{"compound": "SnSi5Ge6", "space_group": "Pmm2", "system": "ε_[100] = -1%, uniaxial", "method": "PET-OMat-S (machine-learned potential)", "cell volume per atom [A^3/atom]": 23}
{"compound": "VMo2SnS8", "space_group": "P-6m2", "method": "PBE+D3(BJ)", "cell volume per atom [A^3/atom]": 18}
{"compound": "BaSrZr2O6", "space_group": "Amm2", "system": "+1.5% biaxial strain in the (001) plane", "method": "rigid-ion Morse (force field)", "remark": "doubtful", "cell volume per atom [A^3/atom]": 15}
{"compound": "CoAl", "space_group": "R-3m", "system": "+0.5% biaxial strain in the (0001) plane", "method": "PBE", "cell volume per atom [A^3/atom]": 13}
{"compound": "wurtzite indium(III) nitride", "method": "PBE", "cell volume per atom [A^3/atom]": 16, "experimental value": "volume 15.39 Å³/atom (diffraction)"}
{"compound": "sulphur", "space_group": "P3221", "method": "PBE+D3(BJ)", "cell volume per atom [A^3/atom]": 24, "experimental value": "S (Fddd): volume 26.15 Å³/atom (293 K, diffraction)"}
{"compound": "rhombohedral potassium niobium oxide", "space_group": "R3m", "method": "PBEsol", "cell volume per atom [A^3/atom]": 13, "experimental value": "KNbO3 (P4mm): volume 12.98 Å³/atom (diffraction)"}
{"compound": "titanium orthosilicate", "space_group": "P2/c", "system": "pressurized to 4 GPa", "method": "PBEsol", "cell volume per atom [A^3/atom]": 10}
{"compound": "Ga2InSb3", "space_group": "P3m1", "method": "r2SCAN+rVV10", "cell volume per atom [A^3/atom]": 31}
{"compound": "Ti2Nb3VN6", "space_group": "Cm", "method": "PBE", "cell volume per atom [A^3/atom]": 10}
{"compound": "cubic BaZrO3", "space_group": "Pm-3m", "system": "+1.6% biaxial strain in the (110) plane", "method": "PBE", "cell volume per atom [A^3/atom]": 15, "experimental value": "unstrained BaZrO3 (Pm-3m): volume 14.73 Å³/atom (diffraction)"}
{"compound": "MnCoSeTe", "space_group": "P3m1", "method": "PET-OMat-S (machine-learned potential)", "cell volume per atom [A^3/atom]": 18}
{"compound": "ordered Ge0.5Sn0.5TaC", "space_group": "P3m1", "method": "LDA", "cell volume per atom [A^3/atom]": 16}
{"compound": "NiCa2As2O8", "space_group": "C2/m", "method": "PBE+U", "cell volume per atom [A^3/atom]": 14}
{"compound": "CdAs2", "space_group": "I4122", "system": "+2% biaxial strain in the (001) plane", "method": "PBEsol", "cell volume per atom [A^3/atom]": 25}
{"compound": "TaLaBa2O6", "space_group": "C2/m", "system": "-1% (001) biaxial strain", "method": "PW91", "cell volume per atom [A^3/atom]": 16}
{"compound": "ordered Zr0.25Ti0.75O2", "space_group": "C222", "system": "ε_[001] = -0.8%, uniaxial", "method": "PET-OMat-S (machine-learned potential)", "cell volume per atom [A^3/atom]": 12}
{"compound": "Cu4OS", "space_group": "P-43m", "system": "ε_[111] = -2%, uniaxial", "method": "PBE", "cell volume per atom [A^3/atom]": 16}
{"compound": "AlYN2", "space_group": "R-3m", "method": "WC", "cell volume per atom [A^3/atom]": 11}
{"compound": "SnHfSr2O6", "space_group": "P4/mmm", "system": "pressurized to 2.5 GPa", "method": "PBE", "cell volume per atom [A^3/atom]": 14}
{"compound": "y-YDS", "method": "MACE-MPA-0 (machine-learned potential)", "cell volume per atom [A^3/atom]": 13, "experimental value": "volume 12.79 Å³/atom (diffraction)"}
{"compound": "MoTaTi2Si4", "space_group": "Pmm2", "method": "r2SCAN", "cell volume per atom [A^3/atom]": 15}
{"compound": "ordered Mg0.5Cd0.5S", "space_group": "P3m1", "system": "ε_[11-20] = +4.5%, uniaxial", "method": "PBE", "cell volume per atom [A^3/atom]": 25}
{"compound": "VTaO5", "space_group": "Pm", "method": "PET-MAD-S 1.6 (machine-learned potential)", "cell volume per atom [A^3/atom]": 13, "experimental value": "VTaO5 (Pnma): volume 16.19 Å³/atom (diffraction)"}